Simulation summary

Mo₂BrF₅ (I4₁md) | r2SCAN+U | ρ 3.34 g/cm^3 | decomposition energy ΔE_d (compound minus competing phases) 52 meV per atom
antiperovskite AlTi₃C | GGA-PBE | shear modulus G 102 GPa | tensile modulus 250 GPa [experimental value: shear modulus = 83.4 GPa (powder), Young's modulus = 208.9 GPa (powder)]
MoCsCl₄ (Cmcm) | r2SCAN+U+rVV10 | E_form -1.58 eV atom⁻¹
Li₃Co₂P₃O₁₁ (P1) | r2SCAN+U | E_form -2.32 eV atom⁻¹
Li₂PtO₆H₆ (P3̄1m) | r2SCAN+rVV10 | magnetic moment per atom 0.00 μ_B/atom
LaBiFe2O6 (R-3) | r2SCAN+rVV10 | magnetic moment per atom 0.00 μ_B/atom
tetragonal InLiO₂ | r²SCAN | volume per atom 10.9 A^3/atom
CoRb₂S₃ (C2/m), compare: mixture | RPBE against the same mixture | RPBE formation energy with respect to the mixture of competing phases 6 meV per atom
CsFeS₂O₈ (P3̄) | r2SCANh | E_form -1.76 eV atom⁻¹
LiMgVF7 (P1) | r2SCAN+U | volume per atom 10.9 A^3/atom
V₂NaCsO₆ (C2/c) | r²SCAN | ρ 3.51 g/cm^3 | decomposition energy ΔE_d (compound minus competing phases) 10 meV per atom | atomisation energy per atom 5.33 eV atom⁻¹
Be₂Mg₂LiB (R3̄m) | r²SCAN | bulk modulus B_0 47 GPa
AlLiNa₂F₆ (Fm3̄m) | PBE0 | E_form -3.29 eV atom⁻¹
NbW8Mn (R3m) | r²SCAN | volume per atom 15.8 A^3/atom
GdMn3V4O12 (Im-3) | r2SCAN+U | volume per atom 10.3 A^3/atom
Ni2TiO4 (Cmmm) | r²SCAN | maximum altermagnetic splitting ΔE_max 0.30 eV | average AM spin splitting 0.051 eV | stabilization energy of the best altermagnetic state over the best non-altermagnetic state 0.0 meV per magnetic atom
TiLu₂O₅ (C2/c) | HSE | calculated smallest direct band-gap energy E_g,dir 4.82 eV
IrScGe (Pnma) | r²SCAN | magnetic moment per atom 0.00 μ_B/atom
ZrSi₃C₄ (P3m1) | GGA-PBE | calculated smallest direct band-gap energy E_g,dir 1.17 eV
CuBi₂O₂I₃ (P4/nmm) | HSE | calculated smallest direct band-gap energy E_g,dir 1.00 eV
PuNiBa₃O₆ (R3̄c) | r²SCAN | ρ 7.54 g/cm^3 | decomposition energy ΔE_d (compound minus competing phases) 31 meV per atom | atomisation energy per atom 5.56 eV atom⁻¹
MgCoSb (F-43m) | r²SCAN | magnetic moment per atom 0.00 μ_B/atom
PdCaK₂F₆ (R3̄) | HSE | site magnetic moment (max.) 1.48 μB | J_s 0.00 T | energy advantage of parallel spin alignment over the best alternative arrangement -2 meV per magnetic atom
RuCrP₄ (P2/m) | r2SCAN+rVV10 | volume per atom 14.7 A^3/atom